Computed values

We ran EAM (force field) on Cu5Au2 (C2/m) (remark: doubtful: it relaxed to a cell whose proportions differ from the given one's by over 8%) and found that its cell volume per atom is 13 Å³ per atom.
When LiPd2Ge (Fm-3m) is measured, the band gap is 0 eV (a metal, no gap). We ran r2SCAN+rVV10 on Heusler LiPd2Ge (Fm-3m) and found that its computed VBM–CBM gap is 0.0 eV.
We ran HSE06@PBE on a two-dimensional crystal of ordered In0.5Ga0.5S (P6_3mc) (1L) (remark: doubtful) and found that its EA is 4.2 eV.
We ran PET-OMAD-S+D3(BJ) (machine-learned potential) on the neutral Li interstitial (Li_i) in magnesium antimonide (P-3m1) (45-site supercell, μ_Mg at the Mg-rich limit) and found that its E_form is -0.7 eV.
Experiment gives MgH2 (P42/mnm) a = 4.517, c = 3.022 Å (rutile, tetragonal, 300 K, synchrotron powder XRD) and a density of 1.45 g/cm³. When tetragonal magnesium hydride is calculated with GGA-PBE, the lattice parameter a is 4.504 angstrom, the c is 3.008 angstrom, the crystal density is 1.432 g/cm3, the mean NN distance is 1.939 angstrom and the shortest interatomic distance is 1.939 angstrom.
We ran rSCAN on Cd3ZnTeSe2S (Cm) (remark: doubtful: it includes the strain energy of another functional's geometry) and found that its enthalpy of formation is -0.7 eV atom⁻¹.
We ran rSCAN on a (110)-oriented surface of ordered K0.5Na0.5H (P4/mmm) (12.8 Å thick) and found that its VBM depth below vacuum is 4.0 eV.
When ordered ZnS0.25Se0.75 (R3m) is calculated with GGA-PBEsol, the cell volume per atom is 22 Å³ per atom.
When a (100)-oriented surface of FeB-type titanium monosilicide (13.1 Å thick) is calculated with GGA-PBE, the density of states N(E) averaged over approximately EF ± 0.2 eV is 0.558 states/eV per atom.
We ran PET-OMAD-S (machine-learned potential) on the (10-10) surface of Hf2S (P63/mmc) (8.8 Å film) and found that its γ_surf is 2.0 J/m^2.
When Ge at the As position (GeAs) (site 2 of 3) in AlGa2In3As6 (P-4m2) (substitution level 1/12) is calculated with SevenNet-l3i5 (machine-learned potential), the ΔE_sub is 0.7 eV.
When Pb2SrBaS4O16 (Pm) is calculated with GGA-PBE, the directional harmonic mean hole mass ⟨1/mh*⟩⁻¹ is 2.148 m₀ and the alloy formation enthalpy from the Pmc21 parent compounds BaPbS2O8 and SrPbS2O8 is 0.102 meV atom⁻¹.
We ran r²SCAN on a neutral Ga interstitial in CuAu-ordered Ga2AsSb (P-4m2) (32-atom cell, from the pure elements) (remark: doubtful) and found that its E_form is 2.3 eV.
Experimentally, undoped GaInS3 (P61) has a band gap of 2.73 eV (imaging spectroscopic ellipsometry). When Cd at the In position (CdIn) (6-fold site) in GaInS3 (Cm) (25% Cd doping) is calculated with HSE06@PBE, the computed largest eigenvalue gap in the neighborhood of the Fermi level is 1.102 eV, the computed ε(lowest unoccupied) − ε(highest occupied) is 1.102 eV, the net spin magnetic moment per cell is 1 μB and the largest on-site spin moment is 0.301 μB.
When NiPdIr2SiGe3 (Pm) is calculated with GGA-PBEsol, the density of states N(E) averaged over approximately EF ± 0.4 eV is 0.272 states/eV per atom and the alloy formation enthalpy from the Pm parent compounds Ir2PdNiSi4 and Ir2PdNiGe4 is -6.904 meV atom⁻¹.
When a neutral B interstitial in w-BN (P63mc) (36-atom cell) is calculated with GGA-PBEsol, the maximum atomic displacement in the host lattice is 0.794 angstrom.